Computed values

crystal, symmetry, functional, result, expt.
Cd2Ge2AsP3, C2, HSE06, calculated direct band gap 1.35 eV; calculated Eg^SOC 1.33 eV, -
GaIn₂Te₄Tl, "I222, no. 23", HSE06, calculated direct band gap 0.71 eV; calculated Eg^SOC 0.58 eV, -
2H-SeZn, -, HSE06, calculated direct band gap 2.46 eV; calculated Eg^SOC 2.32 eV, "band gap 2.8 eV (wurtzite), band gap 2.83 eV (wurtzite)"
Bi₂S₂Se, "R3̄m, no. 166", HSE06, calculated direct band gap 1.41 eV, -
Nb₂O₇Sr₂, "Fd3̄m, no. 227", r2SCAN, calculated direct band gap 1.31 eV, "Nb2O7Sr2 (layered perovskite, Cmc21): band gap 3.9 eV"
Cs₂GeO₂Se, "P1̄, no. 2", HSE06, calculated direct band gap 3.84 eV; calculated Eg^SOC 3.79 eV, -
NaH3Se2O6, P21/c, HSE06, calculated direct band gap 5.96 eV; calculated Eg^SOC 5.76 eV, "optical gap 4.9 eV (single crystal, 298 K, approximate value, optical absorption edge), optical gap 4.95 eV (α, single crystal, 293 K, optical absorption edge)"
GaNO₂Zn₂, "Cmc2₁, no. 36", HSE06, calculated direct band gap 2.67 eV; calculated Eg^SOC 2.67 eV, -
Ba₂CuO₂Se, "P4/mmm, no. 123", HSE06, calculated direct band gap 1.50 eV, -
Aurivillius-phase Bi₂Nb₂O₉Pb, "Cmc2₁, no. 36", HSE06, calculated direct band gap 3.85 eV; calculated Eg^SOC 3.30 eV, optical gap 2.88 eV
As₄CdGa₂Sn, "I4̄2m, no. 121", r2SCAN, calculated direct band gap 0.22 eV; calculated Eg^SOC 0.12 eV, -
calcite-type AlBO₃, -, r2SCAN, calculated direct band gap 6.95 eV, -
Cd2AsBr, I-42d, HSE06, calculated direct band gap 1.46 eV; calculated Eg^SOC 1.36 eV, -
chalcopyrite AlAs₂Ga, -, HSE06, calculated direct band gap 2.07 eV; calculated Eg^SOC 1.95 eV, -
In₂O₇Si₂, "P2₁/c, no. 14", r2SCAN, calculated direct band gap 3.59 eV, -
BGO (Bi₄Ge₃O₁₂), -, HSE06, calculated direct band gap 4.99 eV; calculated Eg^SOC 4.47 eV, "band gap 4.1 eV (eulytite, 298 K, approximate), band gap 4.1 eV (eulytite, 298 K, approximate value)"
BaGeS₃, "P2₁/c, no. 14", HSE06, calculated direct band gap 3.62 eV; calculated Eg^SOC 3.46 eV, -
GeSe₂Sr, "Pmc2₁, no. 26", HSE06, calculated direct band gap 1.21 eV; calculated Eg^SOC 1.09 eV, -
GaGdO₃, "Pnma, no. 62", PBE0, calculated direct band gap 6.45 eV; calculated Eg^SOC 6.44 eV; density 8.14 g/cm3; energy above the convex hull of competing phases 39 meV atom⁻¹, -
As₂GeMg, "I4̄2d, no. 122", HSE06, calculated direct band gap 1.57 eV; calculated Eg^SOC 1.51 eV, -
HfK₂O₃, "P6₃/mcm, no. 193", HSE06, calculated direct band gap 5.79 eV, -
Mg₄OSe₃, "Pmn2₁, no. 31", HSE06, calculated direct band gap 3.19 eV; calculated Eg^SOC 3.07 eV, -
BiO₇Y₃, "Cmcm, no. 63", HSE06, calculated direct band gap 3.12 eV; calculated Eg^SOC 2.92 eV, -
GeO₈Ti₃, "C222, no. 21", HSE06, calculated direct band gap 3.97 eV; calculated Eg^SOC 3.96 eV, -
Ca4As2S, I-42d, HSE06, calculated direct band gap 2.39 eV; calculated Eg^SOC 2.31 eV, -
α-GaHO₂, -, HSE06, calculated direct band gap 5.56 eV; calculated Eg^SOC 5.56 eV, "GaHO2 (Pnma): band gap 5.27 eV (film), band gap 4.9 eV (nanostructure, UV-vis absorption)"
GeIn₂N₄Zn, "I4̄2m, no. 121", HSE06, calculated direct band gap 1.54 eV; calculated Eg^SOC 1.53 eV, -
Cd2GeSiAs4, I-4, r2SCAN+rVV10, calculated direct band gap 0.65 eV; calculated Eg^SOC 0.60 eV, -
spinel MgMn₂O₄, "I4₁/amd, no. 141", revTPSS, calculated direct band gap 1.17 eV, -
monoclinic AlNbO₄, -, HSE06, calculated direct band gap 5.37 eV, -
AsBa₂MgP, "Cmc2₁, no. 36", r2SCAN, calculated direct band gap 1.32 eV, -
Cd₄S₃Te, "R3m, no. 160", HSE06, calculated direct band gap 0.66 eV; calculated Eg^SOC 0.35 eV, -